Calculations on altaite (lead(II) telluride) with PBEsol+SOC (remark: doubtful: the gap is so narrow that the bands may be crossed or inverted) yield a calculated band gap Eg of 0.10 eV. Measurements on it find a band gap of 0.32 eV (298 K). With LDA (VWN), we obtain for CuPt-ordered In0.5Ga0.5P (R3m) a calculated band gap Eg of 0.54 eV. When it is measured, the band gap is 1.85 eV (CuPt-ordered, 298 K, ordered alloy, smallest gap observed). Calculations on trigonal Cd2PI (P3m1) (+2% uniaxial strain parallel to [11-20]) with r2SCAN yield a calculated band gap Eg of 0.35 eV. Calculations on rhombohedral ordered Al0.5In1.5O3 (R3) (-3% biaxial strain parallel to (10-10)) with HSE06@PBE yield a calculated band gap Eg of 3.19 eV. With PBEsol, we obtain for hexagonal molybdenum monocarbide (P63mc) a calculated band gap Eg of 0.00 eV. When MoC (phase not stated) is measured, the band gap is 0 eV (a metal, no gap). With PBEsol, we obtain for monoclinic ordered W0.5Mo0.5S2 (Pm) (+2.4% biaxial strain parallel to (001)) a calculated band gap Eg of 0.00 eV. When unstrained W0.5Mo0.5S2 (alloy, P63/mmc) is measured, the band gap is 1.4 eV (photoluminescence at ambient conditions). With GLLB-SC, we obtain for monoclinic ordered GeS0.25Te0.75 (Pm) (+2.25% biaxial strain parallel to (001)) a calculated band gap Eg of 0.70 eV. With PBEsol+U, we obtain for CdZnO2 (P3m1) (+1.5% biaxial strain in the (10-10) plane) (remark: doubtful: so small a gap may close between the k-points) a calculated band gap Eg of 0.04 eV.